First-principles data

We ran DFT (PBEsol) on costibite CoSbS (space group Pmn2₁) and found that its volume per atom is 16.5 Å3/atom. As measured, it has a volume of 17.15 Å³/atom (diffraction).

We ran DD-RSH-CAM+SOC on Ge₂SO₃ (space group Cm) and found that its computed band gap is 2.91 eV.

We ran DFT (r2SCAN) on W4VC5 (space group P-6m2) and found that its ρ(300 K) is 36.9 μΩ cm.

We ran DFT (PBEsol) on MoTaW4 (space group Cmmm) and found that its incompressibility is 297 GPa.

When Ru₅RhAl₆ (space group P4/mmm) is calculated with DFT (r2SCAN), the density is 8.044 g/cm³, the nearest-neighbor distance averaged over all atoms is 2.576 Å, the a is 2.981 Å, the lattice constant c is 17.89 Å and the ⟨dNN⟩ (Rh site, 14-fold coordination) is 2.765 Å.

We ran WC on Mg2AuN (space group R-3m) and found that its formation energy is -0.70 eV/atom.

When KAsTe2 (space group R3m) is calculated with LAK, the me* is 0.15 m_0.

When Zr₃GeO₈ (space group I4̄2m) is calculated with PET-OMAD-S (machine-learned potential), the volume per atom is 10.8 Å3/atom. In the lab, it shows a volume of 10.91 Å³/atom (diffraction).